{"formula": "CdNb2O6", "sg": "C2/m", "xc": "r2SCAN", "d_max from Cd to its first coordination shell [Å]": 2.389}
{"formula": "C16H22Br6F2As2Sn", "sg": "P-1", "xc": "vdW-DF2", "formation energy per atom [eV atom⁻¹]": -0.3}
{"formula": "FeV2TeS5", "sg": "Cm", "xc": "r2SCAN", "remark": "doubtful", "near-EF spin polarization [%]": -27.93}
{"formula": "Heusler MnPd2In", "case": "+1% (001) biaxial strain", "xc": "LDA (VWN)", "D(E) averaged from about 0.2 eV below to about 0.2 eV above EF [states/eV per atom]": 0.503, "⟨vF⟩ [10⁵ m/s]": 6.527, "near-EF spin polarization [%]": -25.09, "largest local spin magnetic moment μ_spin [μ_B]": 3.832, "observed": "unstrained MnPd2In (Fm-3m): ordered moment 4.3 μB (powder, for Mn, neutron diffraction)"}
{"formula": "C24H20Si", "sg": "P-42_1c", "xc": "HSE06+D3", "unit-cell edge length a [Å]": 11.47, "cell length c [Å]": 6.647, "density [g/cm3]": 1.277, "average distance from each atom to its closest neighbor [Å]": 1.129, "shortest H–X distance (X in the first shell) [Å]": 1.083, "d_max from H to its first coordination shell [Å]": 1.085, "observed": "a = 11.448, c = 7.064 Å (293 K, diffraction)"}
{"formula": "Hf3Zr2TiAg6", "sg": "Cmm2", "xc": "HSE06", "formation energy per atom [eV atom⁻¹]": -0.1}
{"formula": "Mg2SnSe4", "sg": "Fd-3m", "xc": "mTASK", "theoretical band-gap energy [eV]": 0.6}
{"formula": "Co2Cu2Al3", "sg": "I4mm", "xc": "HSE06", "D(E) averaged from about 0.2 eV below to about 0.2 eV above EF [states/eV per atom]": 0.189, "near-EF spin polarization [%]": 8.29, "largest local spin magnetic moment μ_spin [μ_B]": 1.670}
{"formula": "C6H10S6", "sg": "C2", "case": "at 6 GPa", "xc": "HSE12", "theoretical minimum direct band gap [eV]": 3.027}
{"formula": "VN", "sg": "I4_1md", "xc": "PET-OMAD-S (machine-learned potential)", "shear modulus (VRH average) [GPa]": 257.8, "Young's modulus E in the Hill approximation [GPa]": 606.4, "elastic stiffness constant C11 [GPa]": 712.2, "elastic stiffness constant C12 [GPa]": 140.8, "elastic stiffness constant C13 [GPa]": 122.5, "elastic stiffness constant C33 [GPa]": 620.6, "observed": "VN (NaCl type, Fm-3m): shear modulus 142 GPa, Young's modulus 357 GPa"}
{"formula": "CdGeCl4", "sg": "C2/m", "xc": "rev-vdW-DF2", "density [g/cm3]": 3.581, "average distance from each atom to its closest neighbor [Å]": 2.666, "unit-cell edge length a [Å]": 13.42, "lattice parameter b [Å]": 3.871, "cell length c [Å]": 6.745, "lattice angle β of the conventional cell [°]": 120.1}
{"formula": "Ta3Nb2WC6", "sg": "P3m1", "xc": "PET-OMat-S (machine-learned potential)", "volume [A^3/atom]": 11}
{"formula": "Rh4CoNiZn6", "sg": "I4/mmm", "xc": "PBEsol", "D(E) averaged from about 0.4 eV below to about 0.4 eV above EF [states/eV per atom]": 0.894, "near-EF spin polarization [%]": -19.25, "largest local spin magnetic moment μ_spin [μ_B]": 0.636}
{"formula": "MnSiN2", "sg": "P63/mmc", "case": "on the lattice of MnCN2", "xc": "r2SCAN", "theoretical band-gap energy [eV]": 0.0, "observed": "unstrained MnSiN2 (Pna21): band gap 3.5 eV (powder, diffuse reflectance)"}
{"formula": "Ni5FeCo4", "sg": "P4/mmm", "case": "at the lattice parameters of Mn5FeCo4", "xc": "PBEsol", "magnetic moment per atom [μB/atom]": 1.3}
{"formula": "CsCdAs3O6", "sg": "R3", "xc": "PBEsol", "lowest zone-center optical phonon frequency (negative if imaginary) [cm⁻¹]": 47.86, "ε∞ (isotropic average)": 3.740, "static refractive index n(0) averaged over directions": 1.934, "optical birefringence (extraordinary minus ordinary)": 0.032}
{"formula": "Zr2Ag2ZnF14", "sg": "C2/m", "xc": "PBEsol", "electron band mass [m_e]": 1.59}
{"formula": "GdKSe2", "sg": "R-3m", "xc": "r2SCAN", "magnetic moment per atom [μB/atom]": 1.8}
{"formula": "Fe2In3", "sg": "P-3m1", "case": "+2% (0001) biaxial strain", "xc": "PBEsol+SOC", "magnetic moment per atom [μB/atom]": 0.9}
{"formula": "Cu2In2Te3S", "sg": "C2", "case": "+2.4% axial strain in the [001] direction", "xc": "GW (G₀W₀@HSE06)", "theoretical minimum direct band gap [eV]": 0.937}
{"formula": "In2TiBr2I4", "sg": "C2/m", "case": "on the lattice of In2ZrBr2I4", "xc": "PBEsol", "remark": "doubtful", "hole effective mass (harmonic mean over directions) [m_e]": 0.584}
{"formula": "VMn3Se6", "sg": "R-3", "case": "-0.8% (0001) biaxial strain", "xc": "r2SCAN", "D(E) averaged from about 0.2 eV below to about 0.2 eV above EF [states/eV per atom]": 0.496, "near-EF spin polarization [%]": 99.99, "largest local spin magnetic moment μ_spin [μ_B]": 4.096, "strain-induced change in total energy [meV/atom]": 0.810, "average in-plane stress (tensile positive) [GPa]": -0.760}
{"formula": "HfMnC", "sg": "P-62m", "case": "-2.4% (0001) biaxial strain", "xc": "PET-OMat-S (machine-learned potential)", "volume [A^3/atom]": 11}
{"formula": "MgZnSnAl2", "sg": "I4mm", "xc": "rMS-RPBEl", "remark": "doubtful: it includes the strain energy of another functional's geometry", "formation energy per atom [eV atom⁻¹]": 0.0}
{"formula": "BiSbSe4", "sg": "P-1", "xc": "r2SCAN+D3(BJ)", "electron band mass [m_e]": 0.20}
{"formula": "NbWCo6", "sg": "P-3m1", "case": "at the lattice parameters of NbWIr6", "xc": "PBEsol", "D(E) averaged from about 0.4 eV below to about 0.4 eV above EF [states/eV per atom]": 1.295, "near-EF spin polarization [%]": -36.57, "largest local spin magnetic moment μ_spin [μ_B]": 0.686}
{"formula": "L10 FePt", "sg": "P4/mmm", "case": "at 8 GPa", "xc": "PET-OMat-S (machine-learned potential)", "volume [A^3/atom]": 13, "observed": "FePt (P4/mmm) at ambient pressure: volume 13.80 Å³/atom (diffraction)"}
{"formula": "Ti3NbRu3Co", "sg": "P4mm", "xc": "PBEsol", "K0 [GPa]": 222}
{"formula": "Ga2Te5", "sg": "C2/m", "xc": "MACE-MPA-0 (machine-learned potential)", "remark": "doubtful: it relaxed to a cell whose proportions differ from the given one's by over 8%", "shear modulus (VRH average) [GPa]": 9.41, "Young's modulus E in the Hill approximation [GPa]": 25.45, "Voigt-Reuss-Hill Poisson ratio ν_VRH": 0.352, "isotropic aggregate VP [km s⁻¹]": 2.681, "aggregate shear-wave velocity VS [km s⁻¹]": 1.280, "θD^el [K]": 134.9}
{"formula": "ordered RbTe0.75Se0.25", "sg": "Pm", "xc": "PBEsol", "remark": "doubtful", "electron band mass [m_e]": 0.69}
{"formula": "Pb2S3", "sg": "P2_1/c", "xc": "HSE06", "volume [A^3/atom]": 26}
{"formula": "Cd2SnSe3", "sg": "P-3m1", "xc": "revTPSS", "D(E) averaged from about 0.2 eV below to about 0.2 eV above EF [states/eV per atom]": 0.093}